{"compound": "orthorhombic zinc silicon nitride", "space_group": "Pna2_1", "method": "PBE+D3", "V/N [Å³ per atom]": 10.3}
{"compound": "BGSe (BaGa4Se7)", "space_group": "Pc", "method": "r2SCAN+rVV10", "V/N [Å³ per atom]": 26.2, "lab value": "volume = 26.01 Å³/atom (93 K, diffraction)"}
{"compound": "ammonium chloride (NH4Cl)", "space_group": "P-43m", "method": "optB86b-vdW", "V/N [Å³ per atom]": 9.2}
{"compound": "BaEu2ZnO5", "space_group": "Pnma", "method": "r2SCAN+D3", "V/N [Å³ per atom]": 14.3, "lab value": "volume = 14.48 Å³/atom (diffraction)"}
{"compound": "grossite (monocalcium dialuminate)", "method": "B3LYP", "V/N [Å³ per atom]": 12.6, "lab value": "volume = 12.42 Å³/atom (295 K, diffraction)"}
{"compound": "B2 ZrRu", "space_group": "Pm-3m", "method": "r2SCANh", "V/N [Å³ per atom]": 17.2, "lab value": "volume = 17.16 Å³/atom (diffraction)"}
{"compound": "MgB4", "space_group": "Pnma", "method": "HSE06+D3", "V/N [Å³ per atom]": 8.6, "lab value": "volume = 9.04 Å³/atom (diffraction)"}
{"compound": "B1 silver monobromide", "method": "DFT (PBE)", "V/N [Å³ per atom]": 24.9, "lab value": "volume = 24.04 Å³/atom (diffraction)"}
{"compound": "ScSI", "space_group": "Pmmn", "method": "PBE+D3", "V/N [Å³ per atom]": 28.6}
{"compound": "cubic CaZrO3", "space_group": "Pm-3m", "method": "RPBE", "V/N [Å³ per atom]": 14.5, "lab value": "volume = 12.99 Å³/atom (diffraction)"}
{"compound": "BaSi2O5", "space_group": "Pnma", "method": "r2SCAN+D4", "V/N [Å³ per atom]": 14.9, "lab value": "volume = 15.05 Å³/atom (diffraction)"}
{"compound": "FeB-type MnB", "space_group": "Pnma", "method": "DFT-LDA", "V/N [Å³ per atom]": 7.8, "lab value": "volume = 8.58 Å³/atom (diffraction)"}
{"compound": "CsCl-type YRh", "method": "DFT (PBEsol)", "V/N [Å³ per atom]": 19.4, "lab value": "volume = 19.77 Å³/atom (diffraction)"}
{"compound": "yttrium gallium garnet (YGG)", "method": "RPBE", "V/N [Å³ per atom]": 12.3, "lab value": "volume = 11.55 Å³/atom (diffraction)"}
{"compound": "AlB2-type terbium diboride", "method": "rev-vdW-DF2", "V/N [Å³ per atom]": 12.2, "lab value": "volume = 12.20 Å³/atom (diffraction)"}
{"compound": "CsGeI3", "space_group": "R3m", "method": "LAK", "V/N [Å³ per atom]": 46.9, "lab value": "volume = 42.79 Å³/atom (293 K, diffraction)"}
{"compound": "Pb2VO2(SeO3)2Cl", "space_group": "P2_1", "method": "PBE0", "V/N [Å³ per atom]": 16.3, "lab value": "volume = 15.75 Å³/atom (293 K, diffraction)"}
{"compound": "NaAlGe", "space_group": "P4/nmm", "method": "r2SCAN+rVV10", "V/N [Å³ per atom]": 20.9, "lab value": "volume = 21.46 Å³/atom (diffraction)"}
{"compound": "cerium hexaboride (CeB6)", "space_group": "Pm-3m", "method": "vdW-DF3-opt2", "V/N [Å³ per atom]": 9.9, "lab value": "volume = 10.14 Å³/atom (298 K, diffraction)"}
{"compound": "Ba3Gd2P4S16", "space_group": "Pbcn", "method": "DFT (r2SCAN)", "V/N [Å³ per atom]": 25.6, "lab value": "volume = 24.87 Å³/atom (293 K, diffraction)"}
{"compound": "Sc3CrO6", "space_group": "R-3", "method": "r2SCAN+D3", "V/N [Å³ per atom]": 11.2}
{"compound": "Ba", "space_group": "Im-3m", "method": "revPBE+D3", "V/N [Å³ per atom]": 60.8, "lab value": "volume = 62.50 Å³/atom (5 K, diffraction)"}
{"compound": "alpha-Al2O3", "space_group": "R-3c", "method": "HSEsol", "V/N [Å³ per atom]": 8.3, "lab value": "volume = 8.48 Å³/atom (diffraction)"}
{"compound": "Re2Al", "space_group": "I4/mmm", "method": "B3LYP", "V/N [Å³ per atom]": 14.5}